First-principles data

CrSi2 (P4/mmm) | PBEsol (remark: not the ground state) | Debye temperature from elastic constants: 606.0 K; vs expt.: CrSi2 (P6222): Debye temperature = 793 K (single crystal, from elastic constants, from the single-crystal elastic constants of Nakamura)
BaCuSn2 (Cmcm) | r2SCAN | Debye temperature from elastic constants: 234.5 K
CdAt2 (I-42d) | r2SCAN | Debye temperature from elastic constants: 77.11 K
NaNbTe2 (P-6m2) | HISS+SOC | Debye temperature from elastic constants: 240.7 K
ZrPt3 (I4/mmm) | optB88-vdW | Debye temperature from elastic constants: 299.3 K
Ag2ZnBr2I2 (P1) | GFN1-xTB (tight binding) | Debye temperature from elastic constants: 116.2 K
Mg3Hg2S5 (I-4m2), lattice fixed to that of Mg3Hg2Se5 | PBEsol | Debye temperature from elastic constants: 244.5 K
Mn3Ni2IrSi6 (C2/m) | r2SCAN | Debye temperature from elastic constants: 456.9 K
SrCd2Sn2 (P2_1/m) | PBEsol | Debye temperature from elastic constants: 187.3 K
ZrMo5 (Cmmm) | r2SCAN | Debye temperature from elastic constants: 422.1 K
TiPt2Al (P4/mmm) | HISS | Debye temperature from elastic constants: 374.4 K
Pb3CdBi (P2_1/m), lattice fixed to that of In3CdBi | PBEsol | Debye temperature from elastic constants: 126.8 K
Zr6RuSe (P-1) | PBEsol | Debye temperature from elastic constants: 249.0 K
Bi2S3 (P2_1/m) | r2SCAN | Debye temperature from elastic constants: 145.5 K
Ti5Pb (Cmmm) | PBEsol | Debye temperature from elastic constants: 336.9 K
CrIr (P4/mmm) | PBEsol | Debye temperature from elastic constants: 496.0 K